ordered K<sub>0.5</sub>Na<sub>0.5</sub>Br [P4/mmm] was studied in DFT (PBEsol), where its transverse elastic wave velocity in the polycrystal equals 1.785 km s⁻¹ and its Debye temperature Θ<sub>D</sub> from the average sound velocity equals 188.2 K.
Within r2SCAN meta-GGA, Lu [P6<sub>3</sub>/mmc] is found to have a density of states within about 0.2 eV of the Fermi energy of 1.647 states/eV per atom, a Fermi-surface average of v<sub>F</sub> of 3.089 10⁵ m/s, a direction-averaged Drude plasma frequency of 4.101 eV, a free-carrier plasma energy in the ab plane of 3.423 eV, a c-axis Drude plasma frequency of 5.199 eV and a (ρλ)_avg over directions of 10.13 10⁻¹⁶ Ω m².
Within DFT (PBEsol), B2 ScRh is found to have a V/N of 16.2 Å³/atom. Experimentally, it has a volume of 16.45 Å³/atom (diffraction).
Cs<sub>2</sub>NiF<sub>6</sub> [Fm-3m] was studied in DFT (PBEsol) (remark: without LO-TO splitting), where its top zone-centre optical mode equals 628 1/cm.
Within DFT (PBEsol), Sr<sub>2</sub>ZnN<sub>2</sub> [I4/mmm] is found to have a bulk modulus B of 73 GPa.
Within DFT (PBEsol), ordered ZnS<sub>0.5</sub>Se<sub>0.5</sub> [P3m1] (-0.5% (0001) biaxial strain) is found to have a V/N of 20.6 Å³/atom.
Within DFT (PBEsol), PtRh [P-3m1] is found to have a V/N of 14.4 Å³/atom.
Within rigid-ion Morse (force field), rutile GeO<sub>2</sub> (+0.5% (001) biaxial strain) is found to have a V/N of 9.5 Å³/atom. As measured, unstrained GeO2 (P42/mnm) has a volume of 9.22 Å³/atom (diffraction).
zinc blende BeTe was studied in GW (G₀W₀@PBE), where its calculated band gap equals 2.74 eV. In the lab, BeTe (F-43m) shows a band gap of 2.8 eV (indirect).
LaB<sub>6</sub> [Pm-3m] was studied in DFT (PBE), where its V/N equals 10.2 Å³/atom. Experiment gives it a volume of 10.26 Å³/atom (diffraction).
Within HSE06 hybrid DFT, marcasite-type FeSe2 [Pnnm] is found to have a calculated smallest direct gap of 2.090 eV.
Within PET-OMAD-S (machine-learned potential), SrLa [P4/mmm] is found to have a Hill-averaged shear modulus G<sub>H</sub> of 7.58 GPa, a VRH Young's modulus of 19.98 GPa, a highest zone-center phonon frequency of the computed cell of 128.7 1/cm, an isotropic Poisson ratio (VRH) of 0.318, an isotropic aggregate V<sub>P</sub> of 2.496 km s⁻¹ and a transverse elastic wave velocity in the polycrystal of 1.291 km s⁻¹.
Within PBEsol on HSE06 bands + SOC, wurtzite ZnS (-2% (0001) biaxial strain) is found to have a μ<sub>n</sub> (directional avg., T = 300 K) of 489.8 cm²/Vs, an average electron mobility in the strained plane at 300 K of 461.8 cm²/Vs, an electron mobility μ<sub>⊥</sub> (perpendicular to the strained plane, T = 300 K) of 545.6 cm²/Vs, a direction-averaged hole drift mobility at 300 K of 49.25 cm²/Vs, a mean in-plane hole mobility at 300 K (plane of strain) of 56.70 cm²/Vs and a hole drift mobility perpendicular to the plane of strain (T = 300 K) of 34.36 cm²/Vs. In experiments on unstrained ZnS (phase not stated), the electron mobility is 180 cm²/(V s) (300 K, high-purity). In experiments on unstrained ZnS (β, zincblende, F-43m), the hole mobility is 10 cm²/(V s).
Li<sub>3</sub>Ga<sub>2</sub> [R-3m] was studied in DFT (PBEsol), where its resistivity ρ at 300 K equals 11.6 μΩ-cm.
Within DFT (PBEsol), ZrOs [Pm-3m] is found to have a ρ of 13.64 g/cm³, a mean distance to the closest neighbouring atom of 2.813 Å, a unit-cell edge length a of 3.248 Å and a mean distance d<sub>avg</sub> of the 8 nearest atoms from the Zr site of 2.813 Å. When it is measured, a = 3.263 Å (diffraction).
KO<sub>3</sub>Br [R3m] (+3.6% (0001) biaxial strain) was studied in r2SCAN meta-GGA, where its calculated band gap equals 4.25 eV.
delafossite AgInO2 [R-3m] (+1.5% biaxial strain in the (0001) plane) was studied in CHGNet 0.3.0 (machine-learned potential), where its V/N equals 15.8 Å³/atom. Experimentally, unstrained AgInO2 (R-3m) has a volume of 14.63 Å³/atom (diffraction).
Within PET-OMAD-S (machine-learned potential), WSiC2 [R3m] is found to have an elastic modulus C<sub>44</sub> of 58.63 GPa, an isotropic Poisson ratio (VRH) of 0.340, an isotropic aggregate V<sub>P</sub> of 6.290 km s⁻¹, a transverse elastic wave velocity in the polycrystal of 3.099 km s⁻¹ and a Debye temperature Θ<sub>D</sub> from the average sound velocity of 459.0 K.
rock salt KF was studied in DFT (PBE), where its isotropic Poisson ratio (VRH) equals 0.262, its isotropic aggregate V<sub>P</sub> equals 4.639 km s⁻¹, its transverse elastic wave velocity in the polycrystal equals 2.634 km s⁻¹ and its Debye temperature Θ<sub>D</sub> from the average sound velocity equals 322.6 K. Measurements on it find a Poisson's ratio of 0.274 (298 K), a longitudinal speed of sound of 4.63 km/s (rock salt, polycrystal), a transverse speed of sound of 2.571 km/s (rock salt, 295 K, Hill average of single-crystal constants, ultrasonic pulse) and a Debye temperature of 336 K (calorimetric, low-temperature limit).
zinc blende BP [F-43m] (uniaxial [111] strain of -3%) was studied in DFT (PBEsol), where its unit-cell edge length a equals 4.483 Å, its ρ equals 3.083 g/cm³, its mean distance to the closest neighbouring atom equals 1.916 Å, its minimum distance from B to its nearest neighbors equals 1.916 Å, its maximum distance from B to its first-shell neighbors equals 1.949 Å and its ⟨ε<sub>⊥</sub>⟩ equals 0.316 %. Experiment gives unstrained BP (cubic, F-43m) a density of 2.9 g/cm³ (298 K). Experiment gives unstrained BP (sphalerite, F-43m) a = 4.538 Å (298 K, low-temperature form).
In3BN4 [R-3m] was studied in r2SCAN meta-GGA, where its ρ equals 7.829 g/cm³, its mean distance to the closest neighbouring atom equals 2.186 Å, its unit-cell edge length a equals 3.128 Å, its c-axis lattice parameter equals 30.89 Å and its mean distance d<sub>avg</sub> of the 6 nearest atoms from the B site equals 2.037 Å.
BaRu2P2 [I4/mmm] was studied in r2SCAN meta-GGA, where its V/N equals 19.9 Å³/atom.
beta-quartz-type BeF<sub>2</sub> was studied in SevenNet-0 (machine-learned potential), where its total energy with respect to the P3121 structure equals 0.24 meV atom⁻¹.
rock-salt TiC [Fm-3m] (at 6 GPa) was studied in MACE-MPA-0 (machine-learned potential) (remark: without LO-TO splitting), where its top zone-centre optical mode equals 484 1/cm.